Calculated properties

formula & symmetry & method & mean atomic volume [Å³ per atom] & expt. \\
\hline
La2Co3Ga & Fmmm & DFT-r2SCAN & 20.7 & - \\
yttrium copper selenide (Y4CuSe3) & I4/mmm, No. 139 & DFT-r2SCAN & 23.9 & - \\
Sc-Co-Pd compound Sc4CoPd2 & R-3m, No. 166 & DFT-r2SCAN & 19.1 & - \\
rubidium hexafluorogermanate (Rb2GeF6) & P-3m1, No. 164 & DFT-r2SCAN & 15.6 & volume = 15.61 Å³/atom (diffraction) \\
Mg-Ni-Au compound Mg3NiAu4 & P4/mmm, No. 123 & DFT-r2SCAN & 16.5 & - \\
La2GaSb4 & P-4m2 & r²SCAN+rVV10 & 29.0 & - \\
K2IrCl4F2 & I4/mmm & DFT-r2SCAN & 23.4 & - \\
Ca2NiCoN2 & P42/mnm & DFT-r2SCAN & 14.7 & - \\